First-principles data

Crystal  Symmetry  Case  experiment  Theory  Remark  Result
MgHgS2  R3m  -2.4% uniaxial strain along [11-20], other dimensions held  -  LDA  -  mean distance to the closest neighbouring atom 2.430 Å; smallest first-neighbour distance of sulfur 2.408 Å; longest S bond length in the first coordination shell 2.502 Å
O4SiSn  C2221  -  -  PW91  -  orientationally averaged effective hole mass (harmonic average) 3.729 m₀
PdTi austenite  -  -  -  r²SCAN  -  density of electronic states g(E) within roughly 0.2 eV on either side of the Fermi level 1.399 states/eV per atom; Fermi velocity averaged over the Fermi surface 3.824 10⁵ m/s
Fe7O8  R-3m  -3% uniaxial strain along [0001]  -  GGA-PBEsol  doubtful  net spin moment 0.3 μB per atom
KMnP  P4/nmm  -3% biaxial strain in the (001) plane  -  PET-OMat-S (machine-learned potential)  not the ground state  strain energy E_s 7.877 meV per atom; average in-plane normal stress (+ tensile, − compressive) -1.589 GPa
CdO4Rh2  Fd-3m  on the lattice of ZnRh2O4  -  GGA-PBE  -  wavenumber of the lowest-lying optical phonon at the Brillouin zone centre (negative if imaginary) 129.3 cm⁻¹; birefringence (n_e − n_o) 0.000
Li2NbO6Ta  Amm2  -  -  mBJ  -  theoretical lowest direct bandgap 4.467 eV
lithium hexafluorophosphate  R-3  -  -  GGA-PBEsol  -  theoretical energy gap 7.8 eV
HfN6Nb2Ti2Zr  P3m1  +1.2% biaxial strain in the (0001) plane  -  GGA-PBEsol  doubtful  strain energy E_s 4.305 meV per atom
AsNbS4  I-4  -  -  r2SCAN+D3(BJ)  -  orientationally averaged effective hole mass (harmonic average) 0.449 m₀
KAuO2  Cmcm  -1% uniaxial strain along [001]  -  GGA-PBE  -  longest K bond length in the first coordination shell 2.909 Å; average lateral strain 0.292 %
willemite-II silicon nitride  -  at 10 GPa  Si3N4 (amorphous) at ambient pressure: band gap 5.0 eV (298 K)  GGA-PBE  -  theoretical energy gap 4.1 eV
rutile (titanium dioxide)  -  -1% uniaxial strain along [100]  unstrained TiO2 (rutile, P42/mnm): band gap 3.0 eV (direct)  LDA  -  theoretical energy gap 1.8 eV
GeSiO4  P321  -  -  GGA-PBE  -  theoretical lowest direct bandgap 3.729 eV
cuprous oxide  Pn-3m  -  volume 12.96 Å³/atom (diffraction)  vdW-DF-C09  -  average volume per atom 13 A^3/atom
Ge4NiPtRu2  Pm  +1% uniaxial strain along [100]  -  GGA-PBEsol  -  a 5.790 Å; length of lattice vector b 3.187 Å; c 12.70 Å; D_calc 10.58 g cm⁻³; mean distance to the closest neighbouring atom 2.433 Å; smallest first-neighbour distance of platinum 2.471 Å